## orthorhombic U3O8 (space group Cmmm, orthorhombic), relaxed from C222
optB86b-vdW+U results
magnetic moment: 0.2 μB per atom

## rhombohedral Ti2Co3Mg2 (space group R3m, rhombohedral)
r2SCAN results
magnetic moment: 0.6 μB per atom

## rock salt NiO, ferromagnetic (111) planes stacked antiferromagnetically
LDA results
magnetic moment: 0.0 μB per atom

## NbCo2 (space group P63/mmc), -0.8% biaxial strain in the (0001) plane
rVV10 results
remark: doubtful
magnetic moment: 0.0 μB per atom

## monoclinic Ti2Hf2O7 (space group C2/m, monoclinic)
LDA results
magnetic moment: 0.2 μB per atom

## monoclinic Cs2NiRhS4 (space group P2/c, monoclinic)
r2SCAN results
magnetic moment: 0.1 μB per atom

## tetragonal Ti3MoRu3Co (space group P4mm, tetragonal)
BLYP results
remark: doubtful: the run may have ended in a false, metastable or unconverged electronic or spin state
magnetic moment: 0.0 μB per atom

## FeCu12In3 (space group P4/mmm), +4.5% uniaxial strain along [100], other dimensions held
HSE06 results
magnetic moment: 0.2 μB per atom

## rhombohedral Hf2Ti2Cr3N7 (space group R3m, rhombohedral)
r2SCAN results
remark: doubtful
magnetic moment: 0.4 μB per atom

## BaFePtP2 (space group F222)
optB88-vdW results
magnetic moment: 0.0 μB per atom

## tetragonal MnRhCoAl (space group P-42m, tetragonal)
HSE06 results
magnetic moment: 1.3 μB per atom

## tetragonal EuPtGe3 (space group I4mm, tetragonal), shear strain of +2.25% between the [100] and [001] directions
r2SCAN results
magnetic moment: 1.4 μB per atom
experiment: unstrained EuPtGe3 (BaNiSn3-type tetragonal, I4mm): saturation moment per atom 1.3 μB (single crystal, in a saturating field, 1.85 K, magnetisation)